Computed values

Calculations on C4 Ge1 Si3 (Cm) with HSEsol yield a theoretical E$_g$ of 3.10 eV.

Calculations on Se4 Sn1 Ti1 (P$\bar{3}$m1) with PBE+D3(BJ) yield a formation energy of -0.70 eV per atom.

Calculations on YAl4N5 (I4/m) with PBEsol yield a hole effective mass (harmonic mean over directions) of 0.463 m_0, a VRH shear modulus G of 146.7 GPa, an E$_{Hill}$ of 360.4 GPa, an elastic stiffness constant C$_{11}$ of 451.1 GPa and an elastic stiffness constant C$_{12}$ of 133.1 GPa.

Calculations on Mg6SnP (Amm2) with PET-OMat-S (machine-learned potential) yield an atomic volume of 22.3 Å³/atom.

With WC, we obtain for Al2 N1 P1 (P$\bar{3}$m1) a mean density of states in a window of roughly ±0.2 eV centred on E$_F$ of 0.290 states/eV per atom and a ⟨v$_F$⟩ of 10.08 10⁵ m/s.

With PBE, we obtain for a two-dimensional structure of In1 Nb2 S4 Sc1 Se4 (remark: doubtful) an electron work function of 5.53 eV.

With PBEsol, we obtain for MgZn3O4 (Pmm2) (+0.8% uniaxial strain along [100]) a strain energy per atom of 0.283 meV per atom and a uniaxial tensile stress (negative in compression) of 0.907 GPa.

Calculations on Hf1 Mo1 Si6 Ta1 (P2) (+2.4% biaxial strain parallel to (100)) with PBEsol yield a mean density of states in a window of roughly ±0.2 eV centred on E$_F$ of 0.313 states/eV per atom and a mean in-plane normal stress in the tension-positive convention of 9.846 GPa.

With PET-MAD-S 1.6 (machine-learned potential), we obtain for 4H-silicon carbide (P6$_3$mc) (at 10 GPa) (remark: without LO-TO splitting) an ω$_{max}$(Γ) of 949 cm⁻¹. As measured, SiC (3-layer polytype, F-43m) at ambient pressure has a highest zone-centre phonon of 795 cm⁻¹ (Raman).

Calculations on Ga1 In1 Sc2 Se6 (R3) with PBE yield a ρ of 5.046 g/cm3, an average distance from each atom to its closest neighbor of 2.660 Å, a lattice constant a of 6.816 Å, a unit-cell parameter c of 18.36 Å and an average of the 4 shortest interatomic distances from the Se site of 2.723 Å.

Calculations on Mg3Zn5O8 (Pm) (-1% uniaxial strain along [001]) with HSE06@PBE yield a theoretical E$_g$ of 3.43 eV.

With r2SCAN, we obtain for cubic Rb3Bi (Fm-3m) (-0.8% uniaxial strain along [110]) a ρ of 4.249 g/cm3, an average distance from each atom to its closest neighbor of 3.888 Å, a minimum first-shell coordination distance d$_{min}$ of Rb of 3.888 Å, a longest Rb–neighbour distance in the first coordination sphere of 3.902 Å and an average Poisson strain of 0.239 %. In experiments on unstrained Rb3Bi (cubic, Fm-3m), the density is 4.27 g/cm³ (X-ray density).

Calculations on hexagonal close-packed ruthenium (at 8 GPa) with WC yield a lowest zone-center optical phonon frequency (negative if imaginary) of 201.2 cm⁻¹.

With r²SCAN+rVV10, we obtain for Al2 S1 Se1 (R3m) an effective mass of electrons of 0.51 m_0.

With PET-OMat-S (machine-learned potential), we obtain for InWO3 (Pm-3m) (remark: without LO-TO splitting) an ω$_{max}$(Γ) of 497 cm⁻¹.

With PBE+U, we obtain for Cd1 Cu3 Eu1 Ni2 (Pnma) a lattice constant a of 8.399 Å, a lattice parameter b of 5.053 Å and a unit-cell parameter c of 10.47 Å.

Calculations on Al2 F2 Mg1 N2 (F$\bar{4}$3m) with SevenNet-0 (machine-learned potential) yield an elastic stiffness constant C$_{11}$ of -82.29 GPa, an elastic stiffness constant C$_{12}$ of 178.7 GPa and an elastic stiffness constant C$_{44}$ of 34.49 GPa.

Calculations on Pt5 Rh3 (I4/mmm) (-0.5% biaxial strain parallel to (001)) with r2SCAN yield a theoretical E$_g$ of 0.00 eV.

With PET-OMat-S (machine-learned potential), we obtain for Ge1 Si1 Zr2 (Pmn2$_1$) (-1% biaxial strain parallel to (001)) a strain energy per atom of 3.102 meV per atom and a mean in-plane normal stress in the tension-positive convention of -2.746 GPa.

Calculations on HgTe (P3221) (+1.5% biaxial strain in the (0001) plane) with PBE+D3 yield a strain energy per atom of 2.461 meV per atom and a mean in-plane normal stress in the tension-positive convention of 0.784 GPa.

With LDA, we obtain for Ni1 Pt1 Si1 (F$\bar{4}$3m) a lowest zone-center optical phonon frequency (negative if imaginary) of 193.4 cm⁻¹.

With WC, we obtain for CoO (P42/mmc) an atomic volume of 9.2 Å³/atom. In the lab, CoO (Fm-3m) shows a volume of 9.71 Å³/atom (diffraction).

With rev-vdW-DF2, we obtain for Br1 I1 Ni1 (R3m) (+1.5% biaxial strain parallel to (0001)) a magnetic moment of 0.00 μB per atom.

With HSE03, we obtain for S1 Se3 W2 (P3m1) a theoretical minimum direct band gap of 1.606 eV.